DFT results

We ran rVV10 on a two-dimensional crystal of ScSe5 [#63] (layer count 1) (remark: doubtful) and found that its work function is 5.71 eV.

We ran r2SCAN on the (110) surface of BaAu2Al3 [C2/m] (4.2 Å film) and found that its work function is 2.53 eV.

When the (001) surface plane of SrMg4 [#87] (10.6 Å slab) is calculated with HSE06, the work function is 3.33 eV.

We ran HSE06 on the (11-20) surface plane of Hf2GaN [#166] (6.4 Å slab) and found that its work function is 3.32 eV.

When the (100) surface of PdAu2Zn6 [C2/m] (8.3 Å film) is calculated with HSE06 (remark: doubtful), the work function is 4.10 eV.

We ran HSE06 on the (11-20) surface plane of Ti4InSnC2 [#187] (4.7 Å slab) and found that its work function is 3.66 eV.

When the (100) surface plane of MgIrGe [#129] (6.1 Å slab) is calculated with HSE12, the work function is 4.45 eV.

When the (110) surface of Ba2SrCa [P4mm] (16.9 Å film) is calculated with HSE06, the work function is 2.57 eV.

We ran PBEsol on the (11-20) surface plane of ScPo [#194] (6.0 Å slab) and found that its work function is 3.47 eV.

We ran r2SCAN on a (100) film of LaIr2Al2 (about 8 Å thick (on the ordered crystal's own axes), with Cd for the outermost Al) and found that its work function is 4.00 eV.

When the (100) surface of AlBAs2 [P-4m2] (5.5 Å film) is calculated with r2SCAN+D3(BJ)-ATM (remark: doubtful), the work function is 5.13 eV.

We ran PBEsol on the (100) surface plane of YTi2Co2 [#139] (16.4 Å slab) and found that its work function is 3.82 eV.

When the (010) surface plane of Ti3MoC4 [#12] (4.6 Å slab) is calculated with PBEsol, the work function is 4.10 eV.

We ran TASK on the (0001) surface plane of Rh2NiAl4 [#166] (20.0 Å slab) and found that its work function is 4.18 eV.

We ran HSE06 on the (110) surface plane of tetragonal FeSi2 (7.6 Å slab) and found that its work function is 4.88 eV. As measured, FeSi2 (Cmce) has a work function of 4.7 eV (film, ultraviolet photoelectron spectroscopy).

We ran PBEsol on a film, in (010) orientation, of TaW2Mo (~11 Å thick, indexed on the ordered crystal's axes) and found that its work function is 4.79 eV.

We ran HSE06 on the (11-20) surface plane of Nb4GaC2P [#187] (8.0 Å slab) and found that its work function is 3.73 eV.

When the (001) surface of AuSnSb [P213] (6.6 Å film) is calculated with PBEsol (remark: doubtful: the cells may differ in a second way, such as a distortion that only some of them made, so their differences needn't come from the stated change), the work function is 4.29 eV.

When the (001) surface plane of MnGa12 [#204] (7.5 Å slab) is calculated with r2SCAN (remark: doubtful), the work function is 4.10 eV.

We ran PBEsol on the (110) surface plane of α-LiBi (21.3 Å slab) and found that its work function is 3.81 eV.

We ran PBEsol on the (10-10) surface of Y3Rh2NiIn3 [P-62m] (6.4 Å film) and found that its work function is 3.32 eV.

When the (010) surface of Zr2PtGe [P21/m] (7.8 Å film) is calculated with HSE06, the work function is 3.76 eV.

We ran GAM on the (100) surface plane of CePtSi [#109] (6.1 Å slab) and found that its work function is 3.47 eV.

We ran HSE06 on the (11-20) surface plane of SrAu6Ge [#166] (13.7 Å slab) and found that its work function is 4.71 eV.

When the (110) surface plane of NbW3Mo2 [#74] (4.0 Å slab) is calculated with PBEsol, the work function is 4.25 eV.

When the (100) surface plane of Ni2Si [#129] (8.5 Å slab) is calculated with HSE03, the work function is 4.80 eV. In the lab, Ni2Si (Pnma) shows a work function of 4.94 eV.

When the (001) surface plane of ZrNiSi2 [#63] (3.8 Å slab) is calculated with HISS, the work function is 4.82 eV.

When the (10-10) surface plane of MgCuSb [#186] (11.2 Å slab) is calculated with r2SCAN, the work function is 4.43 eV.

We ran MS0 on the (11-20) surface plane of NbMoN [#156] (4.6 Å slab) and found that its work function is 3.58 eV.

When the (101) surface plane of Sr2Cu [#140] (12.9 Å slab) is calculated with PBEsol+D3(BJ), the work function is 2.56 eV.

When a film, in (101) orientation, of RuIrCu (around 10 angstroms thick, outermost copper swapped out for silver) is calculated with v2-sregTM, the work function is 4.64 eV.

When the (110) surface plane of Y3Au2Zn [#123] (5.0 Å slab) is calculated with HSE06, the work function is 3.41 eV.